First-principles data

At the r²SCAN level, the (110) orthorhombic Ge6NiSc2 surface (space group Cmmm, no. 65) (treated as non-magnetic) shows a surface energy of 1.08 J/m².
At the an estimate of Ce³⁺'s light (PBEsol ΔSCF and a learned potential's force constants) level, LiSrAlN2 (space group P21/c) shows an estimated Stokes shift for trivalent cerium of 0.22 eV and a predicted full width at half maximum of each of the two Ce³⁺ emission sub-bands at room temperature of 200 meV.
According to r²SCAN+rVV10, cubic perovskite BaNbO3 (space group Pm-3m, no. 221) has a magnetic moment of 0.00 μ_B/atom.
At the r²SCANh level, monoclinic Mg3O6W (space group P21/c, no. 14) shows a calculated direct gap Eg^dir of 4.53 eV, a bandgap calculated with spin–orbit coupling (SOC) of 4.43 eV, a density ρ of 5.79 g/cm^3 and a decomposition energy (negative if stable) of 65 meV/atom.
According to r²SCAN, the (10-17) surface of KLa4P3Te2 (space group R-3m) has a surface energy of 0.57 J/m².
At the r²SCAN+rVV10 level, rhombohedral InKTe2 (space group R3m, no. 160) shows a density ρ of 4.38 g/cm^3, a decomposition energy (negative if stable) of 261 meV/atom, a cohesive energy per atom of 2.76 eV/atom and an electronic density of states at the Fermi level N(EF) of 0.19 per eV per atom.
According to vdW-DF-cx, monoclinic BF10Ge6LiN6 (space group P21, no. 4) has an average volume per atom of 13.9 Å3/atom.
According to DD-r²SCANH with spin-orbit coupling, chalcopyrite silver aluminum sulfide has an Eg^dir − Eg (DD-r2SCANH) of 0.00 eV.
According to r²SCAN+rVV10, ZrCl2 (space group P-1) has a magnetic moment of 0.00 μ_B/atom.
At the r²SCAN level, the (101) orthorhombic PrPt surface (space group Pnma, no. 62) shows a surface energy of 1.12 J/m².
At the r²SCAN+rVV10, with faces that a learned potential relaxed and DFT didn't level, tetragonal BePRb (space group P4/nmm, no. 129) shows a nanoparticle formation energy ΔEf at a size of 5 nm, using slab models relaxed only with a machine-learned interatomic potential of -0.416 eV/atom.
According to r²SCAN, rhombohedral In7O12Y (space group R-3, no. 148) has an average volume per atom of 13.0 Å3/atom.
At the r²SCAN level, Er3Ni13B2 (space group P6/mmm) shows an average volume per atom of 12.3 Å3/atom.
According to HSE06, CaGe(BO3)2 (space group R-3) has an enthalpy of formation of -2.48 eV/atom.
According to r²SCAN, without spin-orbit coupling, over all directions, calcium metasilicate perovskite (space group I4/mcm, no. 140) has an electron effective mass of 0.43 m0.
At the r²SCAN level, the (100) cubic Ni6OsZn surface (space group Fm-3m, no. 225) shows a surface energy of 2.50 J/m².
At the r²SCAN level, the (10-2) monoclinic ordered YGe0.5Si0.5 surface (space group P21/m, no. 11) shows an electron work function of 3.05 eV.
At the r²SCAN level, a neutral vacancy on the tellurium sublattice in orthorhombic BaCuLaTe3 (space group Pnma, no. 62) (Te-rich) shows an energy of formation of 3.58 eV.
At the r²SCAN level, monoclinic calcium nitride (space group C2/m, no. 12) shows a density ρ of 2.83 g/cm^3, a decomposition energy (negative if stable) of 54 meV/atom and a cohesive energy per atom of 4.06 eV/atom. In experiments on Ca3N2 (α, Ia-3), the density is 2.67 g/cm³ (X-ray).
At the r²SCAN level, InHf3N2 (space group P63/mmc) shows a density ρ of 12.53 g/cm^3, a cohesive energy per atom of 6.55 eV/atom and an electronic density of states at the Fermi level N(EF) of 0.391 per eV per atom.
According to r²SCAN, LuSc3Sb4 (space group Pm-3m) has an enthalpy of formation of -1.13 eV/atom.
According to r²SCAN+U, monoclinic Co7O20Te3 (space group P2/m, no. 10) has a density ρ of 6.41 g/cm^3, a decomposition energy (negative if stable) of 12 meV/atom and an electronic density of states at the Fermi level N(EF) of 0.04 per eV per atom.
According to r²SCAN+rVV10, orthorhombic potassium sulfide (space group Pnma, no. 62) has an elastic shear modulus of 10 GPa and a Young's modulus of 25 GPa.
According to r²SCAN, monoclinic Al3CuO6 (space group Cm, no. 8) has an elastic shear modulus of 99 GPa and a Young's modulus of 253 GPa.
At the r²SCAN level, SrTbIr4 (space group R-3m) shows a bulk modulus K of 179 GPa.
According to r²SCAN+rVV10, Th5Sn2As4N4 (space group R-3m) has an average volume per atom of 22.2 Å3/atom.
According to r²SCAN, rhombohedral CsO5Sc3 (space group R32, no. 155) has an enthalpy of formation of -3.35 eV/atom.
At the r²SCAN level, orthorhombic LaRh2Y (space group Amm2, no. 38) shows a bulk modulus K of 91 GPa.
According to r²SCAN, the (112) orthorhombic nickel trialuminide surface (space group Cmcm, no. 63) (treated as non-magnetic) has a surface energy of 1.37 J/m².
At the r²SCAN level, the (001) triclinic Cu2Mo4O16Sr3 surface (space group P-1, no. 2) shows a r2SCAN energy change on adsorption of H2S without dissociation of -0.72 eV.
At the r²SCAN+U level, rhombohedral CdMnO2 (space group R-3m, no. 166) shows an elastic shear modulus of 57 GPa and a Young's modulus of 153 GPa.
According to r²SCAN0, triclinic F48KPd7VZn7 (space group P1, no. 1) has a magnetic moment of 0.00 μ_B/atom.